First-principles data

orthorhombic Fe2Ni5Pd5 in Pmm2, orthorhombic, Pmm2 order with 67% unlike pairs by EAM (force field) -> atomic volume 13 Å3/atom
orthorhombic RuCoPtPd in Pmmm, orthorhombic, on the lattice of FeCoPtPd by LDA -> theoretical bandgap 0.0 eV
rhombohedral RbLaS2 in R-3m, rhombohedral, on the lattice of RbLaSe2 by PBEsol -> harmonic average of the effective mass of holes over crystal directions 0.811 mₑ
monoclinic Sc4Te3S4 in C2/m, monoclinic by r2SCAN -> me* 0.30 mₑ
RuPtNiAl in F-43m by PBEsol -> mean carrier speed at the Fermi energy 1.635 10⁵ m/s
trigonal Al2Bi2Se5 in P-3m1, trigonal by HSE06 -> theoretical bandgap 0.0 eV
orthorhombic Ag2PtI3Br in Amm2, orthorhombic, on the lattice of K2PtI3Br by PBEsol (remark: without LO-TO splitting) -> top zone-centre optical mode 237 1/cm
rhombohedral CeGa in R-3m, rhombohedral by PBEsol -> mean carrier speed at the Fermi energy 3.279 10⁵ m/s
monoclinic Ba3Cu2P4 in C2/m, monoclinic by HISS -> atomic volume 23 Å3/atom
monoclinic ZrTa3C4 in C2/m, monoclinic, +0.8% uniaxial strain along [100] by r2SCAN -> unit-cell edge length a 10.70 Å, lattice constant b 3.187 Å, unit-cell parameter c 5.532 Å, volumetric mass density 12.20 g/cm3, average nearest-neighbour interatomic distance 2.237 Å, shortest Zr–neighbor distance in the first coordination shell 2.305 Å
orthorhombic Co5Ni3 in Cmmm, orthorhombic, +0.75% uniaxial strain along [100] by r2SCAN -> unit-cell edge length a 6.981 Å, lattice constant b 7.087 Å, unit-cell parameter c 3.442 Å, volumetric mass density 9.180 g/cm3, average nearest-neighbour interatomic distance 2.445 Å, shortest Ni–neighbor distance in the first coordination shell 2.431 Å
rhombohedral NiCo3Ge3Si in R3, rhombohedral, -0.8% biaxial strain in the (10-10) plane by PBEsol -> density of states within about 0.2 eV of the Fermi energy 0.425 states/eV per atom, elastic strain energy 1.598 meV atom⁻¹, half-trace of the in-plane stress tensor (compression negative) -2.790 GPa
Hf4Ru2NiGa in R-3m by SevenNet-0 (machine-learned potential) -> minimum optical phonon frequency ω_min at the Γ point (imaginary modes negative) 35.75 1/cm
monoclinic Ti2Nb2Cr6CoNi in P2/m, monoclinic by HSE06 -> theoretical bandgap 0.0 eV
C12H12N2Te2 in P-1, at 6 GPa by HSE06+D3 -> atomic volume 9 Å3/atom; vs lab value: C12H12N2Te2 (P-1) at ambient pressure: volume = 11.63 Å³/atom (93 K, diffraction)
orthorhombic FeIr2Co in Pmmn, orthorhombic, -1% biaxial strain in the (001) plane by PBEsol (remark: doubtful) -> net magnetization 0.6 Bohr magnetons per atom
tetragonal Co2PdNi4 in I4mm, tetragonal by HSE06 -> net magnetization 1.1 Bohr magnetons per atom
monoclinic HfSc5Ru8In2 in P2/m, monoclinic by optB86b-vdW (remark: doubtful: it includes the strain energy of another functional's geometry) -> enthalpy of formation -0.5 eV atom⁻¹
rhombohedral K2InBiI6 in R3, rhombohedral by PBEsol (remark: without LO-TO splitting) -> top zone-centre optical mode 107 1/cm
delafossite copper indium oxide in R-3m, rhombohedral by GW (G0W0 from PBE) -> theoretical bandgap 1.5 eV
tetragonal Cr2FeGaN in P4/mmm, tetragonal by PBEsol -> unit-cell edge length a 3.763 Å, unit-cell parameter c 3.743 Å, volumetric mass density 7.631 g/cm3, average nearest-neighbour interatomic distance 2.032 Å, shortest N–neighbor distance in the first coordination shell 1.871 Å, maximum first-shell bond length around nitrogen 1.881 Å
MgSn2HgSe4 in Imma, Imma order with 62% unlike pairs by PBEsol -> atomic volume 24 Å3/atom
orthorhombic bismuth tungsten oxide in Aea2, orthorhombic, +1% biaxial strain in the (100) plane by MACE-MPA-0 (machine-learned potential) -> atomic volume 15 Å3/atom; vs lab value: unstrained Bi2WO6 (Pca21): volume = 13.55 Å³/atom (diffraction)
rhombohedral SrMg2Sb2O8 in R-3, rhombohedral by revTPSS -> theoretical lowest direct bandgap 2.351 eV